Computed values

Formula & Space group & Case & Functional & Mean atomic volume [A^3/atom] & observed \\
\hline
ordered Ge₀.₂₅Si₀.₇₅ & P2/m & +0.5% uniaxial strain along [100] & PET-OMAD-S (machine-learned potential) & 20.7 & - \\
In₆Ag₆Gd & C2/m & - & PBE+U & 21.6 & - \\
TiWSe5 & I4mm & - & PET-OMat-S (machine-learned potential) & 38.1 & - \\
BaSb2O6 & P-31m & +0.8% biaxial strain in the (0001) plane & PBEsol & 16.0 & unstrained BaSb2O6 (P-31m): volume = 15.59 Å³/atom (294 K, diffraction) \\
wurtzite boron nitride & - & -2% uniaxial strain along [11-20] & PET-OMAD-S (machine-learned potential) & 5.8 & unstrained BN (F-43m): volume = 5.91 Å³/atom (diffraction) \\
ordered In₀.₅Ga₀.₅N & P4̄m2 & +3% uniaxial strain along [110] & PBE & 14.1 & - \\
B20 cobalt monosilicide & - & -0.5% biaxial strain in the (001) plane & LDA & 10.2 & - \\
TiZrHfN₃ & P3m1 & - & PET-MAD-S 1.6 (machine-learned potential) & 11.1 & - \\
AlIn₅Sb₆ & P3m1 & - & PBEsol & 33.7 & - \\
Pb2ZrTiO6 & Pmm2 & -1.2% biaxial strain in the (010) plane & LDA & 13.0 & - \\
ordered Al₀.₇₅Sc₀.₂₅N & P4̄3m & -1.6% uniaxial strain along [110] & PBE & 11.5 & - \\
HgCd₂Be₂Se₅ & P3m1 & - & PET-MAD-S 1.6 (machine-learned potential) & 24.1 & - \\